DFT results

compound  space group  case  theory  volume [Å^3/atom]  expt.
cubic Cd3SbBr3  #221  -3.6% biaxial strain in the (111) plane  PET-MAD-S 1.6 (machine-learned potential)  27  -
cubic AgBC4N4  #215  at 6 GPa  WC  17  -
Cd2CoC10N4O8H14Cl4  P-1  -  BEEF-vdW  13  -
monoclinic lanthanum copper oxide La4CuO7  #12  +1.6% uniaxial strain along [100]  MACE-MPA-0 (machine-learned potential)  15  -
Mo2WCo5Ni4  Pmm2  -  PBEsol  11  -
ScTa2Ga4  I4/mmm  -  r²SCAN+SOC  17  -
hexagonal Sb3Te4  #176  -  r2SCAN  35  -
triclinic cesium lead oxide Cs2PbO2  #2  -  MACE-MPA-0 (machine-learned potential)  30  -
tetragonal Mg2GeO4  #122  -  rigid-ion Morse (force field)  12  Mg2GeO4 (Fd-3m): volume 10.01 Å³/atom (diffraction)
monoclinic NiCo2Se4  -  -  SevenNet-l3i5 (machine-learned potential)  17  -
WIr5Al4  P4/mmm  -  HSE06  14  -
orthorhombic SrTaNO2  #26  -  HSE06  13  -
orthorhombic cesium hafnium oxide Cs2HfO3  #63  -  MACE-MPA-0 (machine-learned potential)  22  -
Na2AgTlF6  R3  at 5 GPa  HSE06  14  -
Mg2ZnCdO4  P-1  -  PBEsol  10  -
Nb3B2  P4/mbm  -  r2SCAN  13  -